Simulation summary

[HISS] MgSc3N in Pm-3m, neutral Mg vacancy, 35-atom cell: density of states within about 0.4 eV of the Fermi level = 0.504 states/eV per atom
[DFT-HSE06] scheelite-type ScVO4, neutral Va(O) defect, 24-site supercell (remark: doubtful): calculated widest gap near the Fermi level = 2.510 eV [measured: undoped ScVO4 (I41/amd): optical gap 3.49 eV (77 K, lowest band of the luminescence excitation spectrum)]
[PET-OMat-S (machine-learned potential)] Au2Cu3InSn6 in R-3, rhombohedral (remark: without LO-TO splitting): highest zone-center phonon frequency = 190 cm⁻¹
[WC] Cs2TlSb in Imm2, orthorhombic, (100)-oriented surface, 9.2 Å thick: electron affinity = 0.8 eV